Simulation summary

formula, space group, system, experimental value, method, remark, result
Cu3InO6, R-3m, -, -, r²SCAN+rVV10, -, ρ_calc 4.57 g/cm^3; energy relative to competing phases 264 meV per atom; atomization energy per atom 3.93 eV per atom
CaHf3N4, P6_3/mmc, (0001) slab, -, r²SCAN, "on (0001), next to Ca", dissociative chemisorption energy of H2O with fragments on neighbouring sites at the r²SCAN level -3.63 eV
CeNi(BO3)2, R-3, -, -, "a learned potential, on slabs that it relaxed and DFT didn't", -, "⟨γ⟩_Wulff (MLIP-relaxed slabs, not DFT-relaxed) 1.03 J/m^2; relative area of the predominant {hkl} family on the equilibrium crystal shape (ECS), from MLIP-optimized slabs without DFT reoptimization 62 %; Wulff shape flatness (MLIP-relaxed slabs, no DFT relaxation) 1.258; Wulff shape elongation (MLIP-relaxed slabs, no DFT relaxation) 1; ECS sphericity from MLFF-relaxed slabs without DFT relaxation 0.90"
BaLu7W8O32, P1, -, -, r²SCAN+U, the magnetic order is undecided, magnetization M 0.15 μB per atom
AgMgCdInTe4, I-4, -, -, r²SCAN+rVV10, -, shallow-donor binding energy in the hydrogenic effective-mass approximation 17.6 meV; effective donor Bohr radius aD 41.3 angstrom; static dielectric constant for point-charge screening 9.9
Bi2In4Se9, P2_1/m, -, -, HSE06+D3, -, magnetization M 0.00 μB per atom
cadmium orthosilicate (Cd2SiO4), R-3, (01-12) slab, -, r²SCAN, perhaps lowered by a distortion, γ_surf 0.83 J/m^2
ZrTiZnN, Cmcm, (1 5 0) slab, -, r²SCAN, -, E_ads(H) from r2SCAN -1.00 eV; ΔE_ads(OH) at the r²SCAN level -2.131 eV; r2SCAN adsorption energy of H relative to that of OH 1.14 eV
ordered Sn0.5Si0.5O2, I-4, -, -, HSE06, -, formation energy from the elements -2.12 eV per atom
NbPtSi, Pnma, (210) surface, -, r²SCAN, -, CH4 adsorption energy ΔE_ads in the molecular state from r2SCAN -0.28 eV
Mg2NbN3, C2/c, -, -, HSE06, -, calculated lowest direct bandgap 3.09 eV; ρ_calc 4.17 g/cm^3; energy relative to competing phases -131 meV per atom
AgCu2AsTe4, I-42m, -, -, r²SCAN+rVV10, -, surface energy γ of the (001) face with its energetically favored termination 0.344 J/m^2; WF of the (001) termination with the lowest surface energy 4.69 eV
Sr7CuW16O48, P1, -, -, r²SCAN+U, -, B0 83 GPa
β-silver aluminate, -, -, -, G0W0 with the Bethe-Salpeter equation (from r²SCAN), -, energy of the lowest-lying direct excitonic state at the G₀W₀+BSE level 2.76 eV; calculated exciton binding energy Eb accounted for in the optical band gap 0.36 eV
Mn3WO6, R-3, -, -, r²SCAN+U+rVV10, -, shear modulus 49 GPa; elastic modulus (E) 131 GPa
GaAl3O6, P-1, (100) surface, -, "G0W0@r²SCAN, with the vacuum from r²SCAN", -, ionization energy (G0W0) 10.15 eV; electron affinity χ at the G_0W_0 level 3.10 eV
Sr8Pt7ZrTe8O48, P312, -, -, r²SCANh, -, bandgap calculated with spin–orbit coupling (SOC) 3.61 eV; ρ_calc 6.42 g/cm^3; energy relative to competing phases 1 meV per atom
GaTa4Te4Se4, F-43m, "(1 0 0) slab, slab: large", -, r²SCAN, -, ΔE_ads(H2O) at the r²SCAN level -0.76 eV
ZrSnO3, Pbam, (010) surface, -, "HSE06, as a correction to r²SCAN", -, E_vac − EC (HSE06) 1.94 eV; HSE06 depth of the valence band maximum below the vacuum level 5.15 eV
α-MnMoO4-type chromium vanadate, -, -, "volume 11.66 Å³/atom (293 K, diffraction)", HSE06, -, average volume per atom 11.7 Å³/atom
K2MgWO2(AsO4)2, P1, -, -, HSE06, -, calculated lowest direct bandgap 4.79 eV
tungsten sulfoselenide (WSeS), P-3m1, (0001) slab, -, r²SCAN+D4, -, γ_surf 0.17 J/m^2
roquesite (copper indium sulfide), -, -, density 4.75 g/cm³ (chalcopyrite), r²SCAN+rVV10, -, ρ_calc 4.81 g/cm^3; energy relative to competing phases -33 meV per atom; atomization energy per atom 3.87 eV per atom
1T-vanadium disulfide, -, -, -, r²SCAN+rVV10, -, ρ_calc 3.62 g/cm^3; energy relative to competing phases 27 meV per atom; atomization energy per atom 4.73 eV per atom; density of states at the Fermi level 0.15 per eV per atom